{"compound": "tetragonal CoAlSi", "space_group": "P4/nmm", "method": "r²SCAN", "max. atomic moment [Bohr magnetons]": 0.59, "net magnetization [T]": 0.00, "modulus of the electron spin polarization P(E_F) [%]": 0.0, "FM stabilisation energy against the most favourable competing order [meV per magnetic atom]": -2}
{"compound": "trigonal NiBeSi", "space_group": "P-3m1", "method": "PBEsol", "net magnetization [μB/atom]": 0.00}
{"compound": "hexagonal TlI", "space_group": "P6_3/mmc", "method": "r²SCAN", "mean atomic volume [A^3/atom]": 43.7, "experiment": "TlI (Pm-3m): volume 36.99 Å³/atom (diffraction)"}
{"compound": "monoclinic BaMo2O4", "space_group": "C2/m", "method": "r2SCAN+U", "density [g cm⁻³]": 5.99}
{"compound": "K5Co2Fe3O10", "space_group": "I-4", "method": "r2SCAN+U", "density [g cm⁻³]": 3.47, "formation energy ΔE_cp relative to the most competing phases [meV/atom]": 9}
{"compound": "trigonal AgNiF3", "space_group": "P-31m", "system": "start: HSE06", "method": "DFT (HSE06)", "bandgap of the HSE06 calculation used as input to G0W0 [eV]": 3.68}
{"compound": "Mo2GeB2", "space_group": "Cmcm", "method": "r²SCAN", "mean atomic volume [A^3/atom]": 12.1}
{"compound": "monoclinic PtSiS", "space_group": "P2_1", "method": "r²SCAN", "net magnetization [μB/atom]": 0.00}
{"compound": "monoclinic Li2Al2SeSCl4", "space_group": "P2", "method": "r2SCAN+rVV10", "net magnetization [μB/atom]": 0.00}
{"compound": "hexagonal YCuAl", "space_group": "P-62m", "method": "r²SCAN", "mean atomic volume [A^3/atom]": 19.0}
{"compound": "orthorhombic GdYAu", "space_group": "Pnma", "method": "r²SCAN", "net magnetization [μB/atom]": 0.00}
{"compound": "tetragonal RaCdSnTe4", "space_group": "I-4", "method": "r2SCAN+rVV10", "ΔH_f [eV/atom]": -0.80}
{"compound": "monoclinic CuAuBr4", "space_group": "C2", "method": "r2SCAN+D4", "density [g cm⁻³]": 5.38}
{"compound": "monoclinic NH4HPCl3", "space_group": "C2/m", "method": "r2SCAN+D4", "density [g cm⁻³]": 1.65, "formation energy ΔE_cp relative to the most competing phases [meV/atom]": 56}
{"compound": "triclinic Li2Mg5Ni3O10", "space_group": "P-1", "system": "compare: mixture", "method": "LDA", "band gap calculated within the local density approximation [eV]": 0.50}
{"compound": "hexagonal CaNi2C", "space_group": "P6_422", "system": "double counting: fixed, kelvin: 600", "method": "PBEsol+DMFT at 600 K with a fixed double counting", "share of the density of states projected onto magnetic ions at the poorer gap edge in dynamical mean-field theory (0 if there is no gap or a wide band sets it) [%]": 0.0}
{"compound": "hexagonal Y2ScH3Te3", "space_group": "P-6m2", "method": "r2SCAN+rVV10", "incompressibility [GPa]": 77}
{"compound": "triclinic PrBS3", "space_group": "P-1", "method": "HSE06", "remark": "4f levels left out", "calculated minimum direct energy gap [eV]": 3.27}
{"compound": "monoclinic Cs2NaAsO4", "space_group": "P2_1/m", "method": "PBE", "mean atomic volume [A^3/atom]": 20.3, "experiment": "volume 19.27 Å³/atom (diffraction)"}
{"compound": "monoclinic KAuBr2", "space_group": "P2_1/c", "method": "r2SCAN+rVV10", "incompressibility [GPa]": 15}
{"compound": "hexagonal Na2S", "space_group": "P-62m", "method": "r²SCAN", "net magnetization [μB/atom]": 0.00}
{"compound": "tetragonal KLiSe", "space_group": "P4/nmm", "method": "r2SCAN+rVV10", "ΔH_f [eV/atom]": -1.42}
{"compound": "hexagonal NbS", "space_group": "P-6m2", "method": "r²SCAN", "incompressibility [GPa]": 189}
{"compound": "monoclinic BiBr3", "space_group": "C2/m", "method": "r2SCAN+D4", "net magnetization [μB/atom]": 0.00}
{"compound": "orthorhombic SrGa2Se4", "space_group": "Cccm", "method": "PBE", "ΔH_f [eV/atom]": -1.06}
{"compound": "trigonal Cd2V2O7", "space_group": "P-31m", "method": "r2SCAN+U", "net magnetization [μB/atom]": 0.00}
{"compound": "trigonal CaMg2Sb2", "space_group": "P-3m1", "method": "r²SCAN", "mean atomic volume [A^3/atom]": 28.5, "experiment": "volume 28.51 Å³/atom (diffraction)"}
{"compound": "rhombohedral GdMo6Se8", "space_group": "R-3", "method": "r²SCAN", "ΔH_f [eV/atom]": -0.84}
{"compound": "MoO3", "space_group": "Cmcm", "system": "no spin", "method": "r2SCAN+rVV10", "calculated band gap [eV]": 1.79, "experiment": "MoO3 (Pnma): band gap 2.8 eV (powder, diffuse reflectance)"}
{"compound": "monoclinic TlYBr4", "space_group": "P2/c", "method": "an optimally tuned hybrid (PBE-based, with a spin-orbit correction)", "min. direct gap minus E_g (optimally tuned hybrid DFT) [eV]": 0.08}
{"compound": "tetragonal YbFe2Si2", "space_group": "I4/mmm", "method": "r²SCAN", "net magnetization [μB/atom]": 0.87}
{"compound": "cubic MgF2", "space_group": "Im-3m", "method": "PBE", "ΔH_f [eV/atom]": -3.38, "experiment": "MgF2 (P42/mnm): formation enthalpy -1124 kJ/mol (quoted CODATA key value)"}